Simulation summary

Compound; Symmetry; System; experiment; Theory; Remark; Result
manganese indium germanide (Mn2InGe); P4/mmm; -; -; HSE06 hybrid DFT; doubtful: it relaxed to a cell whose proportions differ from the given one's by over 8%; lowest q = 0 optical phonon frequency ν_opt (minus sign if imaginary) 68.36 1/cm
SnTe (tin(II) telluride); Pnma; -2% biaxial strain in the (100) plane; unstrained SnTe (Fm-3m): volume 31.55 Å³/atom (diffraction); rVV10; -; volume per atom 33.0 Å³ per atom
CoPSe; P213; -; -; GGA-PBEsol; without LO-TO splitting; highest phonon wavenumber at q = 0 (without LO–TO splitting) 392 1/cm
A15 GaNb3; Pm-3n; -; -; rSCAN; -; E_f -0.24 eV per atom
Cd2ZnS2Se; Imm2; -; -; GGA-PBEsol; doubtful; low-frequency dielectric constant 10.2
intermetallic CaLiZrIn; F-43m; -; -; r2SCAN meta-GGA; -; lowest q = 0 optical phonon frequency ν_opt (minus sign if imaginary) 124.3 1/cm
intermetallic CrFe4Pd; F-43m; -; -; PET-OMat-S (machine-learned potential); -; E_f 0.04 eV per atom
HgCd2S2Te; P3m1; -; -; GGA-PBEsol; -; "elastic stiffness constant C44 12.36 GPa; isotropic Poisson ratio (VRH) 0.369; longitudinal sound velocity v_l (polycrystalline) 3.409 km s⁻¹; transverse acoustic velocity v_T in polycrystalline form 1.553 km s⁻¹; Debye temperature derived from elastic moduli 172.0 K"
Cd3Zn4Se7; R3m; -2% biaxial strain in the (0001) plane; -; r2SCAN meta-GGA; without LO-TO splitting; highest phonon wavenumber at q = 0 (without LO–TO splitting) 245 1/cm
YNaSSe; R3m; -; -; LMBJ; -; hole conductivity effective mass (directional harmonic mean) 0.752 m_0
Ge2Sn4Se5Te; P3m1; -; -; GGA-PBEsol; without LO-TO splitting; highest phonon wavenumber at q = 0 (without LO–TO splitting) 169 1/cm
Hg2Zn3CdS5Se; Cm; +1.2% biaxial strain in the (001) plane; -; r²SCANh+SOC; -; "calculated minimum direct band gap 1.409 eV; elastic strain energy 2.359 meV/atom; average in-plane stress (tensile positive) 1.374 GPa"
BiSb3Si2O10; P1; -; -; HSE06 hybrid DFT; -; calculated band gap 3.75 eV
AlIn2P2Sb; P3m1; -; -; HSE06 hybrid DFT; -; volume per atom 26.7 Å³ per atom
ordered HgGe0.5Si0.5As2; I-4; +1% uniaxial strain along [001]; -; GGA-PBEsol; -; volume per atom 24.5 Å³ per atom
V2Sn2CGe3; Pmm2; on the lattice of Sn2Si2CGe3; -; HSE06 hybrid DFT; doubtful: the cell isn't fully relaxed; net spin moment 0.47 μB per atom
ordered Ta0.5Nb0.5AsP; Cm; -; -; GGA-PBEsol; -; "modulus of rigidity (Hill average) 108.6 GPa; Young's modulus (Voigt–Reuss–Hill average) 264.6 GPa; isotropic Poisson ratio (VRH) 0.219; longitudinal sound velocity v_l (polycrystalline) 6.111 km s⁻¹; transverse acoustic velocity v_T in polycrystalline form 3.667 km s⁻¹; Debye temperature derived from elastic moduli 473.0 K"
intermetallic RhAg2Ga; P4/mmm; -; -; SCAN; -; "DOS within ~0.2 eV of E_F 0.220 states/eV per atom; mean magnitude of the group velocity on the Fermi surface 6.660 10⁵ m/s"
intermetallic MnRhPtIn; F-43m; -; -; HSE06 hybrid DFT; doubtful: the cell is unstable against strain in DFT; "longitudinal sound velocity v_l (polycrystalline) 4.412 km s⁻¹; transverse acoustic velocity v_T in polycrystalline form 2.127 km s⁻¹; Debye temperature derived from elastic moduli 283.0 K"
Sr3GeN3; R-3; -; -; GGA-PBEsol; -; volume per atom 18.5 Å³ per atom
IrPdCuGa; F-43m; -2% biaxial strain in the (001) plane; -; SOGGA; -; "DOS within ~0.2 eV of E_F 0.348 states/eV per atom; mean magnitude of the group velocity on the Fermi surface 5.815 10⁵ m/s; elastic strain energy 5.308 meV/atom; average in-plane stress (tensile positive) -3.090 GPa"
Co2Cu2Al; I4/mmm; -; -; PBEsol+DMFT; -; calculated band gap 0.00 eV
magnesium indium carbide (Mg6In2C); P4/mmm; -; -; r²SCAN+rVV10; doubtful: the average over energy may be far from the value at the Fermi level itself, and can even change the other way; DOS within ~0.2 eV of E_F 0.332 states/eV per atom
Cd2MgSe2Te; Imm2; -; -; r2SCAN meta-GGA; without LO-TO splitting; highest phonon wavenumber at q = 0 (without LO–TO splitting) 278 1/cm
NiRuAl2; I-4m2; -; -; r2SCAN meta-GGA; -; "ρ_calc 6.910 g/cm^3; average distance from each atom to its closest neighbor 2.494 Å; lattice parameter along the a axis 3.527 Å; lattice parameter c 8.255 Å; average distance from the Ru site to its 12 nearest neighbors 2.641 Å"
titanium vanadium tantalum sulfide (TiVTaS6); P3m1; on the lattice of TiSnTaS6; -; HSE06+D3(BJ); -; net spin moment 0.12 μB per atom
LiNbO3-type magnesium metasilicate; -; at 1.5 GPa; MgSiO3 (enstatite, Pbca) at ambient pressure: thermal conductivity 4.47 W/(m K) (293 K), thermal conductivity 4.34 W/(m K) (293 K); PET-OMat-S (machine-learned potential); -; "directionally averaged lattice thermal conductivity κ_L at room temperature 16.21 W/mK; basal-plane (⊥ c) lattice thermal conductivity at room temperature 16.64 W/mK; κ_ph ∥ c at room temperature 15.35 W/mK; isotropic average of the lattice thermal conductivity tensor at room temperature in the absence of isotopic disorder 16.43 W/mK"
GaN; Cmc21; -; GaN (P63mc): shear modulus 118 GPa, Young's modulus 295 GPa (nanoindentation); PET-OMAD-S (machine-learned potential); -; "modulus of rigidity (Hill average) 102.4 GPa; Young's modulus (Voigt–Reuss–Hill average) 258.8 GPa; elastic stiffness constant C11 333.5 GPa; elastic stiffness constant C12 130.2 GPa; elastic stiffness constant C13 86.38 GPa; elastic stiffness constant C33 366.8 GPa"
Ag2GaAlO4; Pmma; -; -; SG4; -; electron effective mass m* 0.40 m_0
ordered Ga0.4Al0.2In0.4Sb; R3m; -; -; MACE-MPA-0 (machine-learned potential); -; "modulus of rigidity (Hill average) 21.54 GPa; Young's modulus (Voigt–Reuss–Hill average) 55.83 GPa; elastic stiffness constant C11 79.43 GPa; elastic stiffness constant C12 30.10 GPa; elastic stiffness constant C13 25.61 GPa; elastic stiffness constant C33 88.33 GPa"
ordered YSi0.75Ge1.25; C2; -; -; GGA-PBEsol; -; E_f -0.59 eV per atom
niobium gold carbide (Nb2AuC); R-3m; +1.5% biaxial strain in the (10-10) plane; -; GGA-PBEsol; -; lowest q = 0 optical phonon frequency ν_opt (minus sign if imaginary) 72.42 1/cm